With r²SCAN, we obtain for rhombohedral CoOsZr2 (space group R-3m) (+3% biaxial strain in the (110) plane, other dimensions held) (remark: not the ground state) a magnetization M of 0.00 μ_B/atom.
With PBEsol, we obtain for MnFe14Co (space group Cmmm) (+1% uniaxial strain along [100], other dimensions held) a magnetization M of 2.07 μ_B/atom.
Calculations on HfFe2 (space group Fd-3m) (spins tetrahedral) with HSEsol yield a magnetization M of 0.00 μ_B/atom. When HfFe2 (Fd-3m) is measured, the saturation moment per atom is 1.12 μB (4.2 K, saturation magnetization).
With PBEsol+SOC, we obtain for trigonal CoFe2 (space group P-3m1) (-2.4% biaxial strain in the (0001) plane) a magnetization M of 2.23 μ_B/atom.
Calculations on Mg2Cr2O7 (space group C2/m) (spins parallel) with GAM yield a magnetization M of 0.18 μ_B/atom.
Calculations on Mn5Fe4Pd (space group P4/mmm) with WC yield a magnetization M of 1.67 μ_B/atom.
Calculations on cubic Fe2MnNi (space group Fm-3m) with PBEsol yield a magnetization M of 1.68 μ_B/atom.
Calculations on hexagonal Co4CuPd (space group P-6) (+1.6% uniaxial strain along [11-20]) with TM yield a magnetization M of 1.23 μ_B/atom.